Calculated properties

PBE+D3(BJ) run on ordered AlP0.2As0.6Sb0.2(11-20) surface (R3m), 4.0 Å film finished: ionization energy = 5.61 eV
LDA run on 4H-SnS2, 2D sheet, 3 layers (remark: doubtful) finished: ionization energy = 7.01 eV [measured: SnS2 (P-3m1): ionisation energy 6.54 eV]
PBEsol run on B1 CaSe(110) surface, 8.4 Å film finished: ionization energy = 4.48 eV
PBEsol run on monoclinic HfO2 (P21/c), (010) surface, 7.8 Å film finished: ionization energy = 3.73 eV
HSE06 run on TiO2(B) (C2/m), (100) face, 11.5 Å film finished: ionization energy = 8.57 eV [measured: TiO2 (anatase, I41/amd): ionisation energy 7.3 eV (valence band maximum relative to vacuum)]
HSE06@PBE run on monoclinic GaTe (C2/m), sheet, 2 layers (remark: doubtful: the k-mesh, or the interpolation on it, may be too coarse) finished: ionization energy = 5.13 eV [measured: GaTe (C2/m): ionisation energy 4.95 eV]
HSEsol run on geikielite (MgTiO3) (R-3), (0001) surface, 9.2 Å film finished: ionization energy = 6.83 eV
vdW-DF-cx run on MgPbO2(100) surface (P4/nmm), 8.0 Å film finished: ionization energy = 4.50 eV
PBE run on FeNiSi2(001) surface (P21), 4.5 Å film (remark: doubtful) finished: ionization energy = 4.87 eV
PBE run on w-BN(11-20) surface (P63mc), 3.8 Å film finished: ionization energy = 6.20 eV
SCAN run on AlVO4(100) surface (I-4m2), 7.4 Å film finished: ionization energy = 8.35 eV
AM05 run on GaAlS3(001) surface (C2/m), 13.5 Å film finished: ionization energy = 6.22 eV
r2SCAN run on wurtzite CdS (P63mc), (10-10) surface, 10.9 Å film finished: ionization energy = 6.21 eV [measured: CdS (P63mc): ionisation energy 7.26 eV (photoemission)]
LDA run on Bi2Sb4Te9 (C2/m), 2D sheet, 2 layers finished: ionization energy = 4.82 eV
PBEsol run on Al3PAs2(010) surface (Cc), 6.0 Å film finished: ionization energy = 5.37 eV
PBE0@PBE run on HfZrO4 (P21/m), (010) surface, 3.6 Å film finished: ionization energy = 7.64 eV
r2SCAN+D4 run on wurtzite CdTe(10-10) surface, 7.9 Å film finished: ionization energy = 5.56 eV [measured: CdTe (F-43m): ionisation energy 5.78 eV]
PBEsol run on ordered Mg0.2Zn0.8S(100) surface (I-4), 8.6 Å film finished: ionization energy = 6.03 eV
PBE0@PBE run on SnSiC2 (P3m1), (11-20) surface, 6.7 Å film finished: ionization energy = 5.85 eV
r2SCAN run on fluorite-type BaCl2(111) surface, 4.2 Å film finished: ionization energy = 7.35 eV
HSE06@PBE run on ordered WS0.5Se1.5 (C2/m), 2D sheet, 1 layer (remark: doubtful) finished: ionization energy = 5.55 eV
HSE06@PBE run on Al2O3(11-20) surface (R-3), 4.8 Å film finished: ionization energy = 8.34 eV
PBE run on ordered Mg0.5Zn0.5Te(110) surface (Pmc21), 11.6 Å film finished: ionization energy = 5.51 eV
PBEsol run on β-Sn3N4 (P63/m), (0001) surface, 6.9 Å film (remark: doubtful: the cells may differ in a second way, such as a distortion that only some of them made, so their differences needn't come from the stated change) finished: ionization energy = 5.28 eV [measured: Sn3N4 (Fd-3m): ionisation energy 5.9 eV (film)]